Simulation summary

cinnabar-type cadmium telluride (space group P3_221, #154) by PBE -> density ρ 6.176 g/cm^3, mean nearest-neighbour (NN) spacing 2.893 Å, a-axis lattice constant 4.618 Å, c lattice constant 10.48 Å, mean Cd–neighbor distance (2 nearest neighbors) 2.893 Å; vs experiment: CdTe (zincblende, F-43m): density 5.8 g/cm³ (300 K)
Mg2N2Sr (space group P-3m1, #164) by PBEsol -> theoretical energy band gap 1.66 eV
Ba2Sb (space group I4/mmm) by PBEsol -> formation energy from the elements -0.90 eV atom⁻¹
Ge2SnSiO8 (space group P1), 1 + 1 superlattice by PBEsol -> formation energy from the elements -1.84 eV atom⁻¹
Sc2TaNbRu2Fe2 (space group P4mm), 1 + 1 superlattice by LDA (remark: doubtful: it includes the strain energy of another functional's geometry) -> formation energy from the elements -0.41 eV atom⁻¹
Cd3S2Se2Zn (space group Pm, #6) by PBE (remark: doubtful: it includes the strain energy of another functional's geometry) -> formation energy from the elements -0.61 eV atom⁻¹
HfS8SiTi2 (space group Pmma, #51), 2 + 2 superlattice by PW91 -> near-Fermi-level density of states (DOS, window half-width ≈ 0.4 eV) 0.167 states/eV per atom
Ta (space group Im-3m) by LDA -> near-Fermi-level density of states (DOS, window half-width ≈ 0.4 eV) 1.250 states/eV per atom, isotropically averaged Drude plasma energy 9.161 eV, bulk resistivity × MFP, directional mean 4.094 10⁻¹⁶ Ω m²; vs experiment: plasma energy 7.2 eV (295 K, Drude fit)
BrClCsISn (space group Pmmm, #47), 1 + 1 superlattice by PBEsol -> density ρ 4.272 g/cm^3, mean nearest-neighbour (NN) spacing 3.093 Å, a-axis lattice constant 4.386 Å, b-axis lattice constant 8.033 Å, c lattice constant 10.90 Å, mean I–neighbor distance (2 nearest neighbors) 3.121 Å
GeS2Se2Zn2 (space group Fmm2, #42), 3 + 3 superlattice by LDA -> formation energy from the elements -0.57 eV atom⁻¹
molybdenum disulfide (MoS2), isolated sheet, two layers, turned 180°, S over Mo by r²SCAN -> E_vac − E_VBM 5.60 eV
SSeTi2 (space group P2_1/c, #14), 2 + 2 superlattice by PBEsol -> mean Se–neighbor distance (6 nearest neighbors) 2.583 Å, mean S–neighbor distance (6 nearest neighbors) 2.482 Å
ZrSeTe, sheet by LDA -> theoretical energy band gap 0.26 eV
SSeW, isolated sheet, two layers, parallel, S over W by PBE+D3(BJ) (remark: doubtful) -> CBM depth below vacuum 3.27 eV
Ruddlesden–Popper Li2O7SrTa2 (space group I4/mmm, #139) by PBEsol -> density ρ 6.750 g/cm^3, mean nearest-neighbour (NN) spacing 2.033 Å, a-axis lattice constant 3.947 Å, c lattice constant 18.17 Å, mean Ta–neighbor distance (6 nearest neighbors) 1.984 Å; vs experiment: a = 3.95, c = 18.2 Å (diffraction)
AsIn4P2Sb (space group P-4m2, #115), 1 + 1 superlattice by WC -> theoretical energy band gap 0.00 eV
BiGaSb2Se6 (space group P1, #1), 1 + 1 superlattice by PBE -> formation energy from the elements -0.30 eV atom⁻¹
CaCsTe3Y (space group Cmcm, #63) by PBE -> formation energy from the elements -1.35 eV atom⁻¹
Cd4TeSSe2 (space group Cm), 1 + 1 superlattice by PBE -> mean S–neighbor distance (6 nearest neighbors) 2.854 Å, mean Te–neighbor distance (6 nearest neighbors) 3.019 Å
AlGaNi2 (space group P4/mmm, #123) by r²SCAN (remark: doubtful: it includes the strain energy of another functional's geometry) -> formation energy from the elements -0.51 eV atom⁻¹
PdCuInBi (space group P3m1) by r²SCAN -> theoretical energy band gap 0.00 eV
CoIr (space group P-6m2, #187), 3 + 3 superlattice by WC -> magnetic moment per atom 0.82 μ_B/atom
HfS4Se4Sn3 (space group R-3m, #166), 2 + 2 superlattice by MACE-MPA-0 (machine-learned potential) -> C44 16.07 GPa, VRH Poisson's ratio 0.243, longitudinal acoustic velocity (polycrystalline average) 3.298 km s⁻¹, transverse elastic wave velocity in the polycrystal 1.921 km s⁻¹, θD from elastic constants 214.1 K
CoNiSi4 (space group P4/mmm) by PBEsol -> volume per atom 12.7 Å3/atom
CHfNZr (space group Pm, #6), 2 + 2 superlattice by PET-OMAD-S (machine-learned potential) -> Hill-averaged shear modulus GH 152.4 GPa, Hill Young's modulus EH 374.7 GPa, VRH Poisson's ratio 0.229, longitudinal acoustic velocity (polycrystalline average) 6.524 km s⁻¹, transverse elastic wave velocity in the polycrystal 3.867 km s⁻¹, θD from elastic constants 556.2 K
BInN2 (space group P3m1, #156) by SCAN -> electron effective mass m* 0.19 m0
Br3CsV (space group P6_3/mmc, #194) by PBEsol0 (remark: not the ground state) -> theoretical energy band gap 3.96 eV
GaN3Sc2 (space group Immm, #71) by PBE -> volume per atom 11.0 Å3/atom
GeO8SiZr2 (space group Pm, #6) by PBE -> direction-averaged hole mass mh (harmonic mean) 1.869 m0
niobium disulfide (NbS2), isolated sheet, two layers, turned 180°, S over Nb by LDA -> work function 6.33 eV
TiPd2NiSi4 (space group Pm) by MACE-MPA-0 (machine-learned potential) -> B0 131 GPa
Ti4P2IBr (space group P-6m2), 2 + 2 superlattice by PBE -> near-Fermi-level density of states (DOS, window half-width ≈ 0.4 eV) 0.619 states/eV per atom